DFT results

Compound; Space group; Case; Functional; Calculated Eg [eV]; lab value
SrMg7O8; P3m1; -; DFT (r2SCAN); 3.54; -
BaSi3In; Fmm2; -; hybrid DFT (HSE06); 0.00; -
MnAgGa; P63/mmc; at the lattice parameters of MnCuGa; PBEsol+DMFT; 0.00; -
GeSiN2O; Cm; +1.5% biaxial strain parallel to (001), zero out-of-plane strain; hybrid DFT (HSE06); 5.17; -
Zn2GeSiN4; I-4; -3% biaxial strain in the (001) plane; hybrid DFT (HSE06); 4.28; -
AuFe2Zn; P4/mmm; -; DFT (r2SCAN); 0.00; -
Y2AuCu3; P4mm; -; HSE03+SOC; 0.00; -
BaIrNiAs2; I-4m2; -; r2SCAN+rVV10; 0.00; -
NaCl-type SrO; -; -2.4% [111] uniaxial strain; M05; 6.01; unstrained SrO (Fm-3m): band gap 5.77 eV
MnAu5; Cmmm; -; hybrid DFT (HSE06); 0.00; -
BaZn; R-3m; -; MS2; 0.00; -
MgAg2SnSe4; I-4; -; evGW0@r2SCAN; 1.29; -
KNaAsH; P3m1; at the lattice parameters of KNaPH; hybrid DFT (HSE06); 1.60; -
RbPbSbCl6; P312; -; DD-r2SCANH; 5.15; -
LiGaSeS; I212121; +1.5% biaxial strain in the (001) plane; HSEsol; 3.64; -
Al2AsSb; P3m1; P = 1 GPa; M06-2X; 3.03; -
chalcostibite CuSbS2; -; -; r2SCAN+D3(BJ); 1.00; optical gap 1.4 eV (taken as an indirect edge, at an unstated temperature, by diffuse reflectance, on a powder)
Ti4SnGeAs2Te4; I-42m; P = 3 GPa; r2SCAN+D3(BJ); 0.00; -
Pt6AuAs; Fm-3m; at the lattice parameters of Pt6AuSb; WC; 0.00; -
AuGeAs2; C2/m; -; AM05; 0.00; -
As4Se3Te3; Cm; -1% biaxial strain in the (100) plane; HSE06+D3(BJ); 0.81; unstrained As2Se1.5Te1.5 (alloy, amorphous): optical gap 0.94 eV (optical absorption edge)
AuAsCO; P21/m; -; HSE06+D3(BJ); 1.74; -
WNbS4; P-6m2; -; HSE06+D3(BJ); 0.00; -
MgNaAgSnS4; I-4; -; hybrid DFT (HSE06); 2.58; -